Task: estimate the HSE06 hybrid DFT result for LiNbO3 in Pnma.
Answer: calculated lowest direct bandgap 3.85 eV and calculated fundamental gap including spin–orbit effects 3.85 eV
When LiNbO3 (R3c) is measured, the smallest direct gap is 4.3 eV (single crystal, 298 K, direct transition) and the band gap is 3.97 eV (optical absorption edge).

Q: What does r2SCAN meta-GGA give for Ca4TbO(BO3)3 in Cm?
A: The high-frequency relative permittivity is 3.03, the lowest optical phonon frequency at Γ is 48 cm^-1 and the maximum zone-center phonon frequency with LO-TO splitting is 1367 cm^-1.

Q: What does r²SCAN+rVV10 give for the (101) surface of BiSbS3 in Pnma?
A: The surface energy is 0.3 J m-2.

Q: What does r²SCAN+rVV10 give for InAg₄Mg₃ in No. 166?
A: The V/N is 18 Å3/atom.

Task: estimate the r2SCAN meta-GGA result for the V_N[0] defect in TaN in No. 189 (N-rich).
Answer: ΔEf 3.8 eV

Task: estimate the r2SCAN meta-GGA result for the (20-1) surface of Co6Al19 in C2/m (no spin).
Answer: surface energy 1.4 J m-2

Q: What does r²SCAN, harmonic give for MnCoN₂ in No. 160?
A: The lowest optical phonon frequency ω_opt(Γ) in r2SCAN (< 0 if imaginary) is 153 cm^-1, the highest Γ-point phonon frequency without LO-TO splitting (r2SCAN) is 638 cm^-1, the ω_min at cell-doubling q-points (r2SCAN, negative if imaginary) is 88 cm^-1, the phonon ω_min (r2SCAN, negative if imaginary, else 0) is 0 cm^-1, the maximum phonon frequency (r2SCAN) is 684 cm^-1 and the average phonon frequency (r2SCAN) is 360 cm^-1.

Task: estimate the HSE06 hybrid DFT result for La₂C₃N₆ in No. 12.
Answer: calculated bandgap energy 3.8 eV

Task: estimate the r²SCANh result for AsTe in No. 225.
Answer: density ρ 6.62 g/cc and energy relative to competing phases 202 meV per atom

Task: estimate the r2SCAN meta-GGA result for VTiI₆ in No. 146.
Answer: net magnetization 0.4 μB per atom

Q: What does r2SCAN meta-GGA give for a (11-20)-oriented InRu₄Zr₃ surface in No. 166 (remark: on (11−20), O next to Zr, H to Ru and Zr)?
A: The r2SCAN E_act for H₂O_ads dissociation is 0.36 eV and the DFT-r2SCAN transition-state energy for bond cleavage in H₂O is -0.51 eV.

Q: What does HSE06 hybrid DFT give for LaAsO₃ in No. 11?
A: The calculated bandgap energy is 4.0 eV.

Task: estimate the r2SCAN meta-GGA result for MoCrLaCaO₆ in No. 7.
Answer: V/N 12 Å3/atom

Task: estimate the r²SCAN with the RPA's correction result for a neutral Pt vacancy in CaPt3Al2 in P6/mmm.
Answer: RPA-corrected platinum vacancy formation energy 2.47 eV

Q: What does PBEsol ΔSCF, scaled to measurement give for ZnLa₂BaO₅ in No. 140?
A: The estimated lowest 4f→5d absorption energy of Ce³⁺ is 2.71 eV.

Task: estimate the r2SCAN meta-GGA result for the (10-11) surface of BaPd3Zn2 in P6/mmm.
Answer: E_vac − EF 3.6 eV

Task: estimate the r2SCAN meta-GGA result for a (11-21)-oriented Ir₂MoTi₃ surface in No. 164.
Answer: surface energy 3.0 J m-2

Task: estimate the r²SCAN+rVV10 result for a (111)-oriented ReLi₂Br₆ surface in No. 12.
Answer: surface energy 0.2 J m-2

Task: estimate the r²SCANh result for Hf₇GeC₁₆N₃₂ in No. 5.
Answer: calculated fundamental gap including spin–orbit effects 3.38 eV, density ρ 3.72 g/cc and energy relative to competing phases 67 meV per atom

Q: What does HSE06 hybrid DFT give for Ti₇CrPb₈O₂₄ in No. 221?
A: The site magnetic moment (max.) is 1.71 μ_B and the magnetization is 0.00 T.

Task: estimate the r2SCAN meta-GGA result for the Hᵢ defect in Al₂CaO₄ in No. 14.
Answer: H–host binding energy for a single guest atom -2.36 eV, relaxation volume of one H interstitial 1.7 Å3 and difference in total cell magnetic moment (with minus without one interstitial H atom) 1 μ_B

Task: estimate the r2SCAN meta-GGA result for B20 RuGe.
Answer: V/N 14 Å3/atom

Q: What does r2SCAN meta-GGA give for Ni₇Fe₂Ho₃ in No. 166 (remark: 4f moments left out; the magnetic order is undecided)?
A: The net magnetization is 0.0 μB per atom.

Task: estimate the r²SCAN+rVV10 result for IrInO₄ in No. 14.
Answer: net magnetization 0.0 μB per atom